[PBEsol+DMFT] tetragonal WRuNi2 (space group P4/mmm, tetragonal): computed band-gap energy = 0.0 eV
[SCAN] Hf2Zr2O (space group P4/mmm): formation enthalpy = -1.2 eV/atom
[LDA] orthorhombic HfAgNiCu (space group Pmmm, orthorhombic): D(E) averaged from about 0.2 eV below to about 0.2 eV above EF = 0.586 states/eV per atom, mean Fermi speed = 4.544 10⁵ m/s
[PBEsol] orthorhombic Si3Ge5 (space group Amm2, orthorhombic) (remark: without LO-TO splitting): maximum zone-center phonon frequency (no LO-TO splitting) = 458 1/cm
[HSE06] rhombohedral Sr2CuO2F (space group R-3m, rhombohedral): computed band-gap energy = 3.8 eV
[LDA] AlGa2PSb2 (space group I-4m2) (remark: doubtful: it includes the strain energy of another functional's geometry): formation enthalpy = -0.2 eV/atom
[r2SCAN0] rhombohedral Cd5SeTe4 (space group R3m, rhombohedral): computed lowest direct bandgap = 2.123 eV; vs lab value: Cd5SeTe4 (alloy, F-43m): band gap = 1.43 eV (photoluminescence)
[rMS-RPBEl] V2Ru (space group I4/mmm): formation enthalpy = -0.4 eV/atom
[SCAN+rVV10] monoclinic Rb2CsKAg4Se4 (space group C2/m, monoclinic): formation enthalpy = -0.8 eV/atom
[AM05] trigonal CV2 (space group P-3m1, trigonal), +3% uniaxial strain along [0001]: lowest q = 0 optical phonon frequency ν_opt (minus sign if imaginary) = 223.2 1/cm
[PBEsol] rhombohedral Hg3ZnSe4 (space group R3m, rhombohedral): cell volume per atom = 27 Å^3/atom
[PET-OMAD-S (machine-learned potential)] orthorhombic AgBiSnS4 (space group Imma, orthorhombic) (remark: without LO-TO splitting): maximum zone-center phonon frequency (no LO-TO splitting) = 307 1/cm